First-principles data

With PBEsol, we obtain for Ti$_3$WSi$_8$ (space group Amm2) (in the unit cell of Ti$_3$WAl$_8$) a computed bandgap of 0.00 eV. With r2SCAN, we obtain for WMo2 (space group P-3m1) (-1% biaxial strain in the (0001) plane) a unit-cell parameter a of 4.427 angstrom, a c-axis length of 2.763 angstrom, a density of 13.31 g/cm^3, an average distance from each atom to its closest neighbor of 2.715 angstrom, a shortest W nearest-neighbour distance of 2.718 angstrom and a distance from tungsten to the furthest atom in its first coordination sphere of 2.763 angstrom. With rev-vdW-DF2, we obtain for MgGa$_3$ (space group Pm$\bar{3}$m) a B$_0$ of 49 GPa. Calculations on Hf$_2$ZrTiO$_8$ (space group P$\bar{4}$2m) with PBEsol (remark: doubtful) yield a hole effective mass m$_h$* harmonically averaged over directions of 2.304 m0. Calculations on B2NP (space group Cmm2) with r²SCAN+D3(BJ) yield a unit-cell parameter a of 2.822 angstrom, a unit-cell parameter b of 7.263 angstrom, a c-axis length of 5.021 angstrom, a density of 2.149 g/cm^3, an average distance from each atom to its closest neighbor of 1.557 angstrom and a shortest B nearest-neighbour distance of 1.453 angstrom. With PBE+D3(BJ), we obtain for TlSbO$_2$ (space group P4mm) a formation energy of -1.07 eV/atom. With LAK, we obtain for Cu3Ni3In2Sb2 (space group Pmm2) (remark: doubtful: it includes the strain energy of another functional's geometry) a formation energy of 0.06 eV/atom. Calculations on GaNO4 (space group P3221) with HSE06@PBE yield a computed bandgap of 5.50 eV. Calculations on macedonite (lead titanate) (biaxially strained by +1% in the (001) plane) with PBEsol yield a unit-cell parameter a of 3.914 angstrom, a c-axis length of 4.090 angstrom, a density of 8.031 g/cm^3, an average distance from each atom to its closest neighbor of 2.010 angstrom, a shortest Pb nearest-neighbour distance of 2.524 angstrom and a distance from lead to the furthest atom in its first coordination sphere of 2.799 angstrom. Experiment gives unstrained PbTiO3 (P4mm) a density of 7.72 g/cm³ (ceramic). Experiment gives unstrained PbTiO3 (tetragonal perovskite, P4mm) a = 3.905 Å (293 K). With PET-OMat-S (machine-learned potential), we obtain for YLuAl2O6 (space group I-42m) (at 10 GPa) a lowest zone-center optical phonon frequency (negative if imaginary) of -191.8 cm-1. Calculations on Ti$_2$TaRu$_3$Ge$_3$ (space group Amm2) with PBE yield a density of 9.604 g/cm^3, an average distance from each atom to its closest neighbor of 2.549 angstrom, a unit-cell parameter a of 3.719 angstrom, a unit-cell parameter b of 11.32 angstrom, a c-axis length of 6.556 angstrom and a d$_{avg}$ (Ru site to first-shell neighbours) of 2.742 angstrom. Calculations on B$_3$PAs$_2$ (space group Imm2) (biaxially strained by +1.6% in the (100) plane) with PET-MAD-S 1.6 (machine-learned potential) (remark: without LO-TO splitting) yield a highest optical phonon frequency at Γ of 726 cm-1. With revPBE, we obtain for InGaAs$_2$ (space group Aem2) (uniaxial strain ∥ [001]: -1.5%, transverse dimensions constant) an E(ε) − E(0) of 1.441 meV per atom and a stress along the uniaxial loading direction (positive for tension) of -1.125 GPa. With CHGNet 0.3.0 (machine-learned potential), we obtain for RuIr (space group P-6m2) (-3.6% biaxial strain in the (0001) plane) a volume per atom of 13.9 Å3/atom. Calculations on Sc$_3$LaB (space group Pm$\bar{3}$m) with RPBE yield a DOS near E$_F$ (about ±0.2 eV) of 1.533 states/eV per atom. With PBE, we obtain for bismuth manganite (space group R3) (remark: not the ground state) a computed bandgap of 0.32 eV. Experimentally, BiMnO3 (monoclinic distorted perovskite, C2/c) has a band gap of 0.9 eV (powder, soft X-ray emission and absorption). With r2SCAN, we obtain for Mg$_4$V$_2$O$_7$ (space group Cmce) a maximum spin magnetic moment on a single atom of 1.760 μ_B. With r2SCAN, we obtain for tin carbide (space group P6$_3$mc) a volume per atom of 16.1 Å3/atom. With r2SCAN, we obtain for Na$_5$MnO$_5$ (space group C2/c) (ferromagnetic configuration) a maximum spin magnetic moment on a single atom of 1.953 μ_B. Calculations on zinc-blende gallium phosphide (space group F$\bar{4}$3m) with PET-OMat-S (machine-learned potential) yield a B$_0$ of 75 GPa. Experimentally, it has a bulk modulus of 88.7 GPa. With PBEsol, we obtain for HfSi (space group Cmcm) a DOS near E$_F$ (about ±0.4 eV) of 0.373 states/eV per atom. With r²SCAN+D3(BJ), we obtain for Sn$_6$PAs$_3$ (space group R$\bar{3}$m) a volume per atom of 29.6 Å3/atom. With PBE, we obtain for PtNi$_5$ (space group Cmmm) (+2% uniaxial deformation along [001]) a DOS near E$_F$ (about ±0.2 eV) of 1.654 states/eV per atom, a spin polarization near the Fermi level of -75.44 %, a maximum spin magnetic moment on a single atom of 0.687 μ_B, an E(ε) − E(0) of 2.278 meV per atom and a stress along the uniaxial loading direction (positive for tension) of 3.322 GPa. With LDA, we obtain for cadmium germanium nitride (space group P3m1) (biaxially strained by +1% in the (0001) plane) a DOS near E$_F$ (about ±0.2 eV) of 0.125 states/eV per atom, an E(ε) − E(0) of 1.798 meV per atom and a mean in-plane stress (negative in compression) of 2.247 GPa.